First-principles data

According to LDA, orthorhombic NiVSe4 in Cmmm, orthorhombic (under 5 GPa pressure) has an average volume per atom of 17.8 Å³ per atom.
According to MACE-MPA-0+D3(BJ) (machine-learned potential), monoclinic LaAlNb2O8 in C2, monoclinic has a bulk elastic modulus of 95 GPa.
According to GGA-PBE, rhombohedral Fe2PBr in R-3m, rhombohedral (under 6 GPa pressure) has a calculated band-gap energy of 0.00 eV.
According to vdW-DF2, orthorhombic HfTi3Si4 in Pmmm, orthorhombic (under biaxial strain of +4.5% in the (001) plane) has a calculated band-gap energy of 0.00 eV.
At the rev-vdW-DF2 level, rhombohedral PbCdSSe in R3m, rhombohedral (remark: without LO-TO splitting) shows a highest Γ-point phonon frequency of 203 1/cm.
At the SevenNet-l3i5 (machine-learned potential) level, rhombohedral WTaCSi in R3m, rhombohedral shows a formation energy from the elements of -0.25 eV per atom.
According to optB88-vdW, hexagonal WReTe4 in P-6m2, hexagonal has a density of electronic states g(E) within roughly 0.2 eV on either side of the Fermi level of 0.596 states/eV per atom.
According to HSE06@PBE, tetragonal Cd2ZnSe3 in I-4m2, tetragonal has a calculated band-gap energy of 1.43 eV. Measurements on Cd2ZnSe3 (alloy, P63mc) find a band gap of 1.99 eV (295 K, photoluminescence).
At the GGA-PBEsol level, Cs2ClBr in P4/mmm (-1.5% biaxial strain in the (001) plane) (remark: without LO-TO splitting) shows a highest Γ-point phonon frequency of 100 1/cm.
At the GGA-PBEsol level, rhombohedral Hf2ZrCN in R3m, rhombohedral ((0001) in-plane biaxial strain of -1.5%, no out-of-plane cell relaxation) shows a calculated band-gap energy of 0.00 eV.
According to MACE-MPA-0 (machine-learned potential), tetragonal MnFeCo6 in P4/mmm, tetragonal has an arithmetic mean of the Voigt and Reuss shear moduli of 63.83 GPa, a Young's modulus E in the Hill approximation of 166.9 GPa, a c11 of 183.9 GPa, a c12 of 123.6 GPa, a c13 of 127.6 GPa and a c33 of 174.0 GPa.
According to MACE-MPA-0+D3(BJ) (machine-learned potential), rhombohedral Y3Sc4N7 in R-3m, rhombohedral (R-3m site ordering, fraction of unlike pairs = 14%) has an average volume per atom of 12.6 Å³ per atom.
At the PET-OMAD-S (machine-learned potential) level, tetragonal Cs2GeBrI5 in I4mm, tetragonal (in the Cs2SnBrI5 lattice) (remark: without LO-TO splitting) shows a highest Γ-point phonon frequency of 182 1/cm.
According to RPBE, a freestanding sheet of NbW2S3Se3 (remark: doubtful) has an E_vac − EF of 5.42 eV.
At the GGA-PBEsol level, monoclinic LaLuO3 (lanthanum lutetium oxide) in C2/m, monoclinic (-1% [100] uniaxial strain) shows a calculated lowest direct bandgap of 3.922 eV. In the lab, LaLuO3 (Pnma) shows an optical gap of 5.6 eV (at an unstated temperature, on a single crystal).
According to SevenNet-0 (machine-learned potential), orthorhombic Ta2O5 (tantalum pentoxide) in Cmmm, orthorhombic (-0.75% [010] uniaxial strain) has a strain energy per atom of 0.608 meV atom⁻¹ and a stress along the uniaxial loading direction (positive for tension) of -1.875 GPa.
At the GGA-PBEsol level, orthorhombic In2Ga2P3Sb in Cmm2, orthorhombic (chemically ordered, Imm2) shows a formation energy from the elements of -0.18 eV per atom.
At the r2SCAN+rVV10 level, VAsBr in P3m1 (+2% uniaxial strain along [1-100]) shows a net spin moment of 0.34 μ_B/atom.
According to HSEsol, InB2N2P in Cm has a calculated band-gap energy of 1.28 eV.
According to GLLB-SC, alpha-BeCl2 in Ibam (-2% biaxial strain in the (100) plane) has a harmonic average of the effective mass of holes over crystal directions of 3.185 m_e.
At the LDA level, SnSi4C5 in I-4 shows a formation energy from the elements of -0.01 eV per atom.
According to AM05, Mo5B2Si in I4/mcm (at 15 GPa) has a density of electronic states g(E) within roughly 0.4 eV on either side of the Fermi level of 0.578 states/eV per atom.
At the WC level, B5AsSb4 in R3m shows a harmonic average of the effective mass of holes over crystal directions of 0.214 m_e.
According to GGA-PBE, orthorhombic NaAgS in Pnma, orthorhombic has a formation energy from the elements of -0.52 eV per atom.